First-principles data

compound; space group; system; method; remark; calculated E_g [eV]; experiment
cadmium mercury sulfide CdHg₂S₃; P3m1; -; HSE06; -; 0.61; -
ordered Hf₀.₅Zr₀.₅O₂(010) surface; P2₁/m; 7.1 Å thin film; HSE06@PBE; -; 5.39; -
BaSr3Sn4O12; Pmm2; -; HSEsol; -; 3.07; -
ZrS2; P-3m1; -; HSE06@PBE; -; 1.59; band gap = 1.78 eV (single crystal, optical absorption)
NiTeSe; P3m1; (11-20) surface, 7.4 Å film; r2SCAN+rVV10; -; 0.00; -
Cd2SeS; Cm; -; HSEsol; -; 1.77; -
potassium sodium manganese chloride K₄Na₂MnCl₈; I4/mmm; -; r²SCAN; -; 3.87; -
wurtzite ZnTe; P63mc; (10-10) surface, 7.4 Å film; PBE0@PBE; -; 3.33; ZnTe (P63mc): band gap = 2.3 eV (nanostructure, micro-photoluminescence of single nanowires at room temperature)
B₂NP; R3m; -; HSE06; -; 1.01; -
BiSbI₆; R3̄; -; PBE+D3(BJ); -; 2.10; -
CoAgCu₂ intermetallic; P4/mmm; -; PBE; -; 0.00; -
ordered Hf₀.₅Ti₀.₅O₂(001) surface; P2/c; 10.2 Å thin film; PBEsol0; -; 5.16; Hf0.5Ti0.5O2 (orthorhombic, Pbcn): optical gap = 3.42 eV (film, as deposited, indirect allowed transition, XPS Hf:Ti 0.48:0.52, optical absorption)
CsLi3S2; P-3m1; -; GW (G₀W₀@PBE); -; 4.48; -
MoS2; -; sheet; GLLB-SC; -; 2.28; -
ordered InP₀.₅As₀.₅; P3m1; -; PBEsol+D3(BJ); doubtful: the gap is so narrow that the bands may be crossed or inverted; 0.03; -
ordered NbAs₀.₅P₀.₅(100) surface; Pmm2; 8.4 Å thin film; HSE06; -; 0.00; -